## Mg2AsCl (space group R3m)
hybrid DFT (HSE06) results
computed minimum vertical band gap: 0.654 eV

## MoSSe (space group P63mc), free-standing 2D crystal, thickness of 2 layers
HSE06@PBE results
computed minimum vertical band gap: 1.560 eV

## GaInNSb(11-20) surface (space group P3m1), slab thickness = 5.8 Å
RPBE+D3 results
remark: doubtful: the gap is so narrow that the bands may be crossed or inverted
computed minimum vertical band gap: 0.522 eV

## arsenic (space group Cmce), free-standing 2D crystal, thickness of 3 layers
DFT-LDA results
computed minimum vertical band gap: 0.170 eV
expt.: bulk As (Cmce): band gap 0.29 eV (quoted from a scanning tunnelling study)

## TiSnO4 (space group I-4m2), (100) surface, 3.8 Å film
HSE03 results
computed minimum vertical band gap: 4.743 eV

## B1 potassium fluoride(110) surface, slab thickness = 7.5 Å
DFT (PBEsol) results
computed minimum vertical band gap: 4.789 eV
expt.: bulk KF (rock-salt, Fm-3m): band gap 11.0 eV (approximate)

## SnGeN2 (space group Ima2), (010) surface, 11.5 Å film
r²SCAN+rVV10 results
computed minimum vertical band gap: 1.268 eV

## AlInO3(100) surface (space group C2/m), slab thickness = 18.9 Å
PBE0@PBE results
computed minimum vertical band gap: 4.929 eV

## SnSSe (space group C2/m), sheet, 2 layers
HSE06@PBE results
computed minimum vertical band gap: 1.517 eV

## ordered In0.5Ga0.5S (space group R3m)
HSE06@PBE results
computed minimum vertical band gap: 1.639 eV

## orthorhombic tin selenide (space group Pnma), free-standing 2D crystal, thickness of 2 layers
HSE06@PBE results
computed minimum vertical band gap: 1.488 eV
expt.: bulk SnSe (Pnma): smallest direct gap 1.3 eV

## WSSe (space group R3m), sheet, 2 layers
HSE06@PBE results
computed minimum vertical band gap: 1.782 eV
expt.: WSSe (alloy, P63/mmc): optical gap 1.77 eV (1 layer, micro-photoluminescence peak)

## ordered Sb2Se0.5Te2.5(010) surface (space group C2/m), slab thickness = 6.3 Å
hybrid DFT (HSE06) results
remark: doubtful: the step to a band edge, which was taken from another method's bands, may not hold here
computed minimum vertical band gap: 0.186 eV

## ordered PdTe0.5Se1.5(100) surface (space group P21), slab thickness = 6.1 Å
DFT (PBE) results
computed minimum vertical band gap: 0.994 eV

## CaH2O2 (space group P-3m1), sheet, 2 layers
DFT-LDA results
computed minimum vertical band gap: 3.988 eV

## ordered GaP0.8As0.2 (space group Cm)
PBE0@PBE results
computed minimum vertical band gap: 2.698 eV
expt.: GaP0.8As0.2 (alloy, F-43m): smallest direct gap 2.44 eV (polycrystal, 1e+17 carriers per cm³, 300 K, electroreflectance)